Calculated properties

| Compound | Symmetry | Case | Functional | Result | measured |
|---|---|---|---|---|---|
| rhombohedral MgGeN2 | R-3m | -0.5% uniaxial strain along [1-100] | HSE | calculated smallest direct gap 4.379 eV; energy relative to the unstrained cell 0.321 meV/atom; uniaxial stress, positive in tension -2.213 GPa | MgGeN2 (Pna21): band gap 4.28 eV (film, optical transmittance) |
| hawleyite (CdS) | - | +3% uniaxial strain along [110] | mTASK | calculated smallest direct gap 2.813 eV | unstrained CdS (sphalerite, F-43m): band gap 2.4 eV |
| orthorhombic InGa2P2As | Pmm2 | - | r²SCAN50 | calculated smallest direct gap 3.749 eV | - |
| Sn2La2O7 pyrochlore | - | +3% uniaxial strain along [110], other dimensions held | GW (G₀W₀@r²SCAN) | calculated smallest direct gap 4.284 eV | unstrained Sn2La2O7 (pyrochlore, Fd-3m): band gap 4.5 eV |
| rhombohedral AuBa2O2Br | R-3m | - | DD-RSH-CAM | calculated smallest direct gap 5.010 eV | - |
| monoclinic Ti3SrO7 | P2_1/m | +1% uniaxial strain along [100] | GW (G₀W₀@HSE06) | calculated smallest direct gap 5.067 eV | - |
| orthorhombic C2Cl2FNS | P2_12_12_1 | - | HSE06+D3 | calculated smallest direct gap 5.262 eV | - |
| ZnV2O6 | C2 | -3% uniaxial strain along [100] | HSE | calculated smallest direct gap 4.019 eV | unstrained ZnV2O6 (C2/m): smallest direct gap 2.6 eV (powder, diffuse reflectance) |
| monoclinic Sn2CdZnCu4S8 | C2 | -1% biaxial strain in the (001) plane | HSE | calculated smallest direct gap 1.396 eV; energy relative to the unstrained cell 1.700 meV/atom; mean in-plane stress, positive in tension -1.265 GPa | - |
| monoclinic CdZn2Pb3S3Se3 | Cm | - | HSE | calculated smallest direct gap 2.078 eV | - |
| hexagonal SiHBr3 | P6_3 | - | HSE06+D3(BJ) | calculated smallest direct gap 6.022 eV; hole mass (harmonic mean over directions) 2.379 m_e | - |
| C6F8O4 | P-1 | +3% uniaxial strain along [100] | B3PW91 | calculated smallest direct gap 4.923 eV | - |
| CuPbSeF | P4/nmm | - | DD-r²SCANH | calculated smallest direct gap 2.021 eV | - |
| tetragonal ZrAg2MgSe4 | I-4 | +3.6% biaxial strain in the (001) plane, other dimensions held | GGA-PBEsol | calculated smallest direct gap 1.941 eV | - |
| orthorhombic Zn2PbSTe2 | Imm2 | - | evGW0@r²SCAN | calculated smallest direct gap 1.969 eV | - |
| hafnon (HfSiO4) | - | +1% biaxial strain in the (001) plane, other dimensions held | GGA-PBEsol | calculated smallest direct gap 5.690 eV | - |
| rhombohedral COSe | R3m | +3% biaxial strain in the (10-10) plane | r²SCAN+D3(BJ) | calculated smallest direct gap 4.537 eV | - |
| BaSrZrS4 | I4mm | - | HSE | calculated smallest direct gap 1.532 eV | - |
| Zn3Pb5Se4Te4 | Cm | on the lattice of Zn3Hg5Se4Te4 | HSE | calculated smallest direct gap 0.952 eV; median energy of the optical transitions 3.228 eV | - |
| kesterite SnZnCu2Se4 | I-4 | - | SCAN0 | calculated smallest direct gap 1.512 eV | band gap 0.93 eV (tetragonal (kesterite or stannite), 300 K, spectroscopic ellipsometry) |
| CH3SiNO | Pnma | at 6 GPa | GW (G₀W₀@HSE06) | calculated smallest direct gap 8.692 eV | - |
| orthorhombic ZrGeO4 | Cmmm | - | GGA-PBEsol | calculated smallest direct gap 1.345 eV | - |
| rhombohedral Ag3Na3As2 | R-3m | - | PBE0@PBE | calculated smallest direct gap 1.677 eV | - |
| tetragonal Cs2SCl2Br4 | I4/mmm | - | HSE | calculated smallest direct gap 2.841 eV | - |
| monoclinic GaCuTeS | Cc | -2% biaxial strain in the (001) plane | HSE | calculated smallest direct gap 1.792 eV; energy relative to the unstrained cell 4.818 meV/atom; mean in-plane stress, positive in tension -1.695 GPa | - |
| monoclinic SnK2SeTe | P2_1/m | +2.25% uniaxial strain along [010], other dimensions held | HSE | calculated smallest direct gap 1.533 eV; energy relative to the unstrained cell 1.969 meV/atom; uniaxial stress, positive in tension 0.748 GPa | - |
| Cd3ZnS4 | R-3m | at 8 GPa | SCAN | calculated smallest direct gap 0.511 eV | - |
| trigonal Ca2PI | P3m1 | - | PBE0 | calculated smallest direct gap 3.933 eV | - |
| monoclinic Cd2PtPd2S8 | C2/m | - | HSE | calculated smallest direct gap 1.232 eV | - |
| monoclinic AlAgMgSe3 | Cm | -2% uniaxial strain along [010] | evGW0@r²SCAN | calculated smallest direct gap 2.395 eV | - |
| orthorhombic Sr3BaO3 | Imm2 | - | PBE0 | calculated smallest direct gap 1.228 eV | - |
| monoclinic Zr3HfSn4S12 | Pm | - | r²SCAN | calculated smallest direct gap 1.254 eV | - |